Calculated properties

| Compound | Space group | Case | Theory | Remark | Result | lab value |
|---|---|---|---|---|---|---|
| Ca₃SiO | #74 | under uniaxial strain of -1.2% in the [010] direction | PET-MAD-S 1.6 (machine-learned potential) | - | cell volume per atom 20.5 Å³/atom | unstrained Ca3SiO (Pnma): volume = 20.98 Å³/atom (diffraction) |
| Sn7Si3 | R3m | - | r²SCAN | - | lowest optical phonon frequency at Γ (imaginary shown as negative) 30.94 cm-1 | - |
| B20 RuGe | - | - | LDA | without LO-TO splitting | ω_max(Γ) 306 cm-1 | - |
| TiRuRhGe | #216 | - | HSE06 | - | cell volume per atom 13.8 Å³/atom | - |
| tetragonal PbTiO3 | P4mm | +1.2% shear strain between [100] and [001] | PBEsol on HSE06 bands + spin-orbit coupling | - | hole mobility μ_h at 300 K (averaged over directions) 61.16 cm2/V·s | - |
| K₂Ag₂Cd₂Se₃S | #1 | - | PBEsol | - | hole eff. mass (directional harmonic avg.) 0.822 m0; ω_max(Γ) of the simulation cell 325.8 cm-1 | - |
| Ga₃AlSeTe₃S₂ | #8 | - | r²SCAN | - | theoretical density 4.564 g/cc; nearest-neighbor distance averaged over all atoms 2.408 Å; cell parameter a 13.12 Å; unit-cell parameter b 3.967 Å; cell parameter along the c axis 11.67 Å; lattice angle β of the conventional cell 114.1 deg | - |
| LaNiBi | P63/mmc | - | HSE06 | without LO-TO splitting | ω_max(Γ) 180 cm-1 | - |